{"compound": "anatase-type zirconium(IV) oxide", "system": "+2.4% isotropic strain within the (110) plane", "method": "MS-B86bl", "volume [Å³ per atom]": 14.8, "observed": "unstrained ZrO2 (P21/c): volume = 11.72 Å³/atom (diffraction)"}
{"compound": "rhombohedral LiAuH2", "space_group": "R-3m", "system": "uniaxially strained by -1.5% along [0001]", "method": "WC", "volume [Å³ per atom]": 10.2}
{"compound": "monoclinic K4HClBr2", "space_group": "P2/m", "system": "+0.75% isotropic strain within the (001) plane", "method": "PBEsol", "volume [Å³ per atom]": 31.4}
{"compound": "rhombohedral CuAlSi2O6", "space_group": "R32", "method": "SevenNet-0 (machine-learned potential)", "volume [Å³ per atom]": 8.7}
{"compound": "niggliite (PtSn)", "method": "revTPSS", "volume [Å³ per atom]": 19.9, "observed": "volume = 19.91 Å³/atom (diffraction)"}
{"compound": "trigonal Ba3Cu2Cd2As4", "space_group": "P-3m1", "method": "HSE06", "volume [Å³ per atom]": 26.4}
{"compound": "RbNbSe3", "space_group": "Cmc21", "system": "-1% biaxial strain in the (001) plane", "method": "HSE06", "volume [Å³ per atom]": 29.5}
{"compound": "rhombohedral Sc2SiTe", "space_group": "R-3m", "system": "+2% isotropic strain within the (10-10) plane", "method": "PBEsol", "volume [Å³ per atom]": 22.6}